First-principles data

KMnAs (P4/nmm) was studied in PBEsol, where its lattice constant a equals 4.170 Å, its lattice constant c equals 8.022 Å, its density equals 4.023 g/cm³ and its mean distance to the nearest neighbour equals 2.756 Å. As measured, it has a = 4.382 Å (powder, 14 K, neutron diffraction). Within PBE, monoclinic SiGe (Cm, No. 8) (+1.6% (001) biaxial strain) is found to have a lattice constant a of 20.54 Å, a lattice constant b of 4.035 Å, a lattice constant c of 6.978 Å, a density of 3.689 g/cm³, a mean distance to the nearest neighbour of 2.424 Å and a shortest distance from Si to its first shell of neighbours of 2.380 Å. trigonal TiSnSe4 (P3m1, No. 156) (ordering with P3m1 symmetry, 0% of pairs unlike) was studied in rVV10, where its lattice constant a equals 3.767 Å, its lattice constant c equals 12.28 Å, its density equals 5.306 g/cm³ and its mean distance to the nearest neighbour equals 2.681 Å. Within PBEsol, trigonal InAlPAs (P3m1, No. 156) is found to have a lattice constant a of 4.064 Å, a lattice constant c of 6.727 Å, a density of 4.274 g/cm³ and a mean distance to the nearest neighbour of 2.473 Å. trigonal As2AlB3N6 (P3m1, No. 156) (at 2 gigapascals) was studied in r²SCAN+D3(BJ), where its lattice constant a equals 2.640 Å, its lattice constant c equals 20.41 Å, its density equals 3.952 g/cm³, its mean distance to the nearest neighbour equals 1.751 Å, its shortest distance from B to its first shell of neighbours equals 1.524 Å and its longest distance from B to its first shell of neighbours equals 1.525 Å. cubic YSc3Ni4Sb4 (P-43m, No. 215) (at 12 gigapascals) was studied in PBEsol, where its lattice constant a equals 5.919 Å, its density equals 7.573 g/cm³, its mean distance to the nearest neighbour equals 2.548 Å and its mean distance from the Sc site to its 4 nearest neighbours equals 2.548 Å. trigonal In3GaSe3S (P3m1, No. 156) (+1.2% (0001) biaxial strain) was studied in PBE+D3(BJ), where its lattice constant a equals 3.975 Å, its lattice constant c equals 16.20 Å, its density equals 5.117 g/cm³, its mean distance to the nearest neighbour equals 2.597 Å, its shortest distance from S to its first shell of neighbours equals 2.556 Å and its longest distance from S to its first shell of neighbours equals 2.556 Å. tetragonal RuNiAl2 (P4/mmm, No. 123) (+2% (001) biaxial strain) was studied in PBEsol, where its lattice constant a equals 3.033 Å, its lattice constant c equals 5.593 Å, its density equals 6.899 g/cm³, its mean distance to the nearest neighbour equals 2.559 Å, its shortest distance from Ru to its first shell of neighbours equals 2.557 Å and its longest distance from Ru to its first shell of neighbours equals 3.033 Å. Within PBEsol, triclinic Ag4TeO5 (P-1, No. 2) is found to have a lattice constant a of 6.020 Å, a lattice constant b of 6.247 Å, a lattice constant c of 8.438 Å, a density of 7.668 g/cm³, a mean distance to the nearest neighbour of 2.058 Å and a shortest distance from Ag to its first shell of neighbours of 2.076 Å. Within r²SCAN, InAlPSb (R3m) (-1% biaxial strain in the (0001) plane) is found to have a lattice constant a of 4.234 Å, a lattice constant c of 20.94 Å, a density of 4.514 g/cm³, a mean distance to the nearest neighbour of 2.481 Å, a shortest distance from P to its first shell of neighbours of 2.357 Å and a longest distance from P to its first shell of neighbours of 2.584 Å. NiPtAsI (P3m1) (at 6 GPa) was studied in PBE, where its lattice constant a equals 3.776 Å, its lattice constant c equals 6.073 Å, its density equals 10.09 g/cm³, its mean distance to the nearest neighbour equals 2.543 Å, its shortest distance from I to its first shell of neighbours equals 2.657 Å and its longest distance from I to its first shell of neighbours equals 2.657 Å. Within PBE+U, SrCo2Si2O7 (Pmn21) is found to have a lattice constant a of 13.14 Å, a lattice constant b of 5.031 Å and a lattice constant c of 4.978 Å. monoclinic PbSi2 (C2/m, No. 12) (+1.6% (001) biaxial strain) was studied in PBE, where its lattice constant a equals 14.09 Å, its lattice constant b equals 4.259 Å, its lattice constant c equals 5.988 Å, its density equals 5.387 g/cm³, its mean distance to the nearest neighbour equals 2.484 Å and its shortest distance from Pb to its first shell of neighbours equals 2.695 Å. Within PBEsol, orthorhombic Fe2PtPdNi4 (Pmmm, No. 47) (-1% (001) biaxial strain) is found to have a lattice constant a of 3.575 Å, a lattice constant b of 3.591 Å, a lattice constant c of 7.330 Å, a density of 11.44 g/cm³, a mean distance to the nearest neighbour of 2.533 Å and a shortest distance from Fe to its first shell of neighbours of 2.533 Å. monoclinic Mo4S3Se5 (Pm, No. 6) (uniaxial strain ε = -0.5% along [100]) was studied in PBE+D3(BJ), where its lattice constant a equals 5.557 Å, its lattice constant b equals 3.232 Å, its lattice constant c equals 12.58 Å, its density equals 6.431 g/cm³, its mean distance to the nearest neighbour equals 2.449 Å and its shortest distance from S to its first shell of neighbours equals 2.392 Å. W3Mn2C (R32) was studied in PBE, where its lattice constant a equals 9.582 Å and its lattice constant c equals 11.72 Å.